Calculated properties

## tetragonal IrSn4(100) slab in P4/nbm, 12.7 Å slab
DFT-r2SCAN results
surface energy: 0.95 J m⁻²

## La3In3Ga in P-1, neutral La vacancy (8-fold site), 28-atom cell, from the pure elements
DFT-r2SCAN results
formation energy: 2.90 eV

## Hf3CSb in Cmcm, Cl substituting for C, 1 in 6
DFT-HSE06 results
DOS within ~0.4 eV of E_F: 0.314 states/eV per atom

## BaS in P63/mmc
DFT-HSE06 results
calculated bandgap: 2.85 eV
observed: BaS (Fm-3m): band gap 3.81 eV (an indirect gap, at an unstated temperature)